Simulation summary

formula	symmetry	case	method	remark	result	experimental value
B20 PtAl	-	-	EAM (force field)	-	lowest optical phonon frequency at Γ (imaginary shown as negative) 46.69 1/cm	-
rocksalt rubidium chloride	-	+3% biaxial strain in the (001) plane	DFT (PBEsol)	-	volume 36.9 Å³ per atom	unstrained RbCl (Fm-3m): volume = 35.60 Å³/atom (diffraction)
Li4CuAsF3	P6/mmm	-	revPBE	-	N(E) within ~0.2 eV of E_F 0.455 states/eV per atom	-
Pb3HfTi2O9	P-3m1	-	DFT (r2SCAN)	-	E_f -2.65 eV per atom	-
CaH2O2	No. 164	-0.75% biaxial strain in the (0001) plane	PBE+D3(BJ)	-	harmonic mean of the directional hole effective masses 1.248 mₑ; energy difference ΔE with respect to the unstrained lattice 0.698 meV/atom; avg. in-plane stress (+ = tension) -1.011 GPa	-
Ce2ZrO6 (cerium zirconium oxide)	No. 164	-	DFT (PBEsol)	-	volume 12.3 Å³ per atom	-
tridymite-type aluminum phosphate	No. 186	+1.2% biaxial strain in the (0001) plane	PBE+D4	doubtful	harmonic mean of the directional hole effective masses 1.732 mₑ	-
Cs2Ga2SO3	No. 166	-	SevenNet-0 (machine-learned potential)	-	bulk modulus 57 GPa	-
ordered AuGaSe1.5Te0.5	No. 156	-	RPBE+D3	-	N(E) within ~0.2 eV of E_F 0.329 states/eV per atom	-
SnC (tin carbide)	No. 156	-	DFT-LDA	-	N(E) within ~0.2 eV of E_F 0.222 states/eV per atom	-
Ta3Hf2ZrSb2 (tantalum hafnium zirconium antimonide)	No. 6	-	DFT (PBE)	-	N(E) within ~0.2 eV of E_F 1.087 states/eV per atom	-
YAlN2 (yttrium aluminum nitride)	No. 166	-	DFT (PBEsol)	-	θ_D from the mean sound velocity 646.1 K	-
rock-salt PbTe	Fm-3m	+1.2% uniaxial strain along [001]	PBE+SOC	-	calculated E_g (direct) 0.190 eV	unstrained PbTe (rocksalt, Fm-3m): smallest direct gap = 0.32 eV (300 K)
LaNbN2Br2	No. 25	-	PBE+D3(BJ)	-	electron band mass 0.69 mₑ	-
alpha-quartz silica	No. 154	-	DFT (r2SCAN)	-	lowest optical phonon frequency at Γ (imaginary shown as negative) 129.2 1/cm	-
ordered In0.5Ga0.5As	No. 156	-	PBE+D3	doubtful: it includes the strain energy of another functional's geometry	E_f -0.26 eV per atom	-
ordered GeS0.5Se0.5	No. 6	+3% biaxial strain in the (001) plane, other dimensions held	DFT-LDA	-	energy difference ΔE with respect to the unstrained lattice 12.88 meV/atom; avg. in-plane stress (+ = tension) 3.093 GPa	-
MnTe (manganese telluride)	No. 194	at 16 GPa	HSEsol	doubtful	calculated energy gap 0.00 eV	MnTe (hexagonal, P63/mmc) at ambient pressure: optical gap = 1.35 eV (80 K, optical absorption)
α-zirconium monosilicide	-	-1.6% biaxial strain in the (001) plane	DFT (PBEsol)	-	a-axis lattice constant 6.837 Å; unit cell dimension b 3.715 Å; lattice parameter c 5.323 Å; ρ 5.862 g/cm³; ⟨d_NN⟩ 2.559 Å; shortest Si nearest-neighbour distance 2.433 Å	ZrSi (Pnma): a = 6.993, b = 3.784, c = 5.3 Å (powder, Debye-Scherrer XRD, on the paper's own axes); unstrained ZrSi (B27 orthorhombic, Pnma): density = 5.56 g/cm³
SnSiO3	Pm-3m	-	PBE0@PBE	-	calculated energy gap 2.62 eV	-
ordered Cd0.5Zn0.5PtF6	No. 2	-4.5% biaxial strain in the (001) plane, other dimensions held	HSE06@PBE	-	calculated energy gap 4.26 eV	-
Mn2VSbSe5	-	sheet	DFT (PBE)	-	calculated energy gap 0.00 eV	-
HfTiVN3 (hafnium titanium vanadium nitride)	No. 164	P-3m1 order with 33% unlike pairs	DFT (PBEsol)	-	E_f -1.67 eV per atom	-
Lu2GeSiO7	No. 6	-	DFT (PBE)	doubtful	harmonic mean of the directional hole effective masses 4.342 mₑ	-